HSE06 gives SnCd2SiO6 (No. 146) a computed band gap of 3.34 eV.

WC gives hafnium zirconate (HfZrO4) (No. 115) (+1.6% biaxial strain in the (001) plane) a computed band gap of 3.90 eV.

PBEsol gives Bi2Sn2Au (No. 21) (on the lattice of AuSn2Sb2) a computed band gap of 0.00 eV.

LDA predicts that Ru4Pt2NiAl7 (P4mm) (at 4 GPa) has a computed band gap of 0.00 eV.

TPSS gives WSiGeO6 (No. 3) a computed band gap of 0.80 eV.

PBEsol+D3(BJ) gives Be3HgS2Se2 (No. 25) (+2% biaxial strain in the (010) plane, other dimensions held) a computed band gap of 1.30 eV.

PBE0@PBE gives LiInH2F2 (No. 160) (at 8 GPa) a computed band gap of 3.98 eV.

r2SCAN+SOC gives rutile-type tungsten(IV) oxide (-3% biaxial strain in the (110) plane, other dimensions held) a computed band gap of 0.00 eV.

HSE06@PBE gives KSr2AsI2 (P-6m2) a computed band gap of 1.69 eV.

AM05 predicts that Sn5Li13 (No. 164) has a computed band gap of 0.00 eV.

LDA gives RuNbSe4 (P-6m2) a computed band gap of 0.00 eV.

LAK predicts that elemental gallium-II (No. 220) has a computed band gap of 0.00 eV. In the lab, Ga (Cmce) shows a band gap of 0 eV (a metal, no gap).